Calculated properties

Nd4CdS5F4 (space group P4/nmm) was studied in r2SCAN, where its volume equals 18.9 Å³/atom.
Within r2SCAN, LaNiBC (space group P4/nmm) is found to have a volume of 13.9 Å³/atom.
Within r2SCAN, VRh (space group Cmmm) is found to have a volume of 13.4 Å³/atom. Measurements on VRh (P4/mmm) find a volume of 13.58 Å³/atom (diffraction).
CuAsSe$_{2}$ (space group Pnma) was studied in r2SCAN+rVV10, where its volume equals 21.8 Å³/atom.